Computed values

NaCl-type strontium selenide by vdW-DF => volume 32.7 Å³ per atom; vs experiment: volume 30.23 Å³/atom (diffraction)
CdCaF4 [P4/mmm, #123] by PET-OMAD-S (machine-learned potential) => volume 13.2 Å³ per atom